DFT results

Task: estimate the DFT-LDA result for CoNi3Al4 (P4/mmm) (at 6 GPa).
Answer: average DOS within approximately ±0.2 eV of the Fermi level 0.454 states/eV per atom

Q: What does TPSS give for Sb₂S₂Te (I4/mmm) (remark: doubtful)?
A: The average DOS within approximately ±0.2 eV of the Fermi level is 0.133 states/eV per atom.

As measured, Co (Fm-3m) has a Young's modulus of 199.7 GPa (β (fcc), 298 K) and a C11 of 225 GPa (298 K). As measured, Co (P63/mmc) has a shear modulus of 79.3 GPa.
Q: What does DFT (PBEsol) give for fcc cobalt?
A: The average DOS within approximately ±0.2 eV of the Fermi level is 1.141 states/eV per atom, the ⟨v_F⟩ is 3.790 10⁵ m/s, the spin polarization near E_F is -73.21 %, the G_H is 115.2 GPa, the aggregate Young's modulus Y (VRH) is 297.4 GPa and the C11 is 328.4 GPa.

Q: What does DFT (PBE) give for NbMoNi4Al2 (P4/mmm) (+3% shear strain between [001] and [100])?
A: The average DOS within approximately ±0.2 eV of the Fermi level is 0.606 states/eV per atom.

Task: estimate the DFT (PBEsol) result for NbHfO₄ (R3̄m) (biaxially strained by -1% in the (0001) plane).
Answer: average DOS within approximately ±0.2 eV of the Fermi level 0.903 states/eV per atom, strain energy per atom 1.409 meV/atom and ⟨σ_∥⟩ (tension positive) -2.832 GPa

Q: What does DFT (r2SCAN) give for AlTh (Cmcm) (+3.6% axial strain along [100] at fixed cross-section)?
A: The average DOS within approximately ±0.2 eV of the Fermi level is 0.951 states/eV per atom, the ⟨v_F⟩ is 3.547 10⁵ m/s, the strain energy per atom is 10.90 meV/atom and the uniaxial stress (tension positive) is 3.705 GPa.

Q: What does DFT (PBE) give for zinc-blende iron mononitride (under 12 GPa) (remark: doubtful)?
A: The average DOS within approximately ±0.2 eV of the Fermi level is 0.636 states/eV per atom and the ⟨v_F⟩ is 3.709 10⁵ m/s.

Task: estimate the DFT (r2SCAN) result for BiGaO₂Te (I4mm) (constrained to the ScBiO₂Te lattice).
Answer: average DOS within approximately ±0.2 eV of the Fermi level 0.221 states/eV per atom

Task: estimate the PW91 result for SnCSi₆ (R3m) (biaxially strained by +0.5% in the (0001) plane).
Answer: average DOS within approximately ±0.2 eV of the Fermi level 0.083 states/eV per atom

Task: estimate the WC+SOC result for tungsten (W).
Answer: average DOS within approximately ±0.2 eV of the Fermi level 0.439 states/eV per atom and ⟨v_F⟩ 7.940 10⁵ m/s

Task: estimate the DFT (PBEsol) result for dinickel germanide (Ni₂Ge) (P6₃/mmc) (constrained to the Pt₂Ge lattice) (remark: doubtful: the k-mesh, or the interpolation on it, may be too coarse).
Answer: average DOS within approximately ±0.2 eV of the Fermi level 0.858 states/eV per atom

Task: estimate the DFT (PBEsol) result for WMgSr₂Se₆ (I4/m) (remark: doubtful).
Answer: average DOS within approximately ±0.2 eV of the Fermi level 0.310 states/eV per atom